1. cesium rubidium tin fluoride CsRbSnF6 in #156: hybrid DFT (HSE06) computed E_gap 7.8 eV
2. tin iron niobium oxide Sn2FeNbO6 in #123, at a pressure of 3 GPa: DFT (PBEsol) density of states within about 0.2 eV of the Fermi energy 0.338 states/eV per atom, spin polarisation of the electronic states near the Fermi level -65.02 %, highest spin magnetic moment among all atomic sites 2.222 Bohr magnetons
3. CoCu intermetallic in #156, ε_biax = +0.5% in the (0001) plane: MEAM (force field) ΔE vs. the undeformed cell 0.541 meV atom⁻¹, mean biaxial stress (tension positive) 1.480 GPa
4. stishovite (SiO2) in P42/mnm, at 2 GPa: non-SCC DFTB (tight binding) volume per atom 7 Å³ per atom [expt.: SiO2 (P42/mnm) at ambient pressure: volume = 7.77 Å³/atom (diffraction)]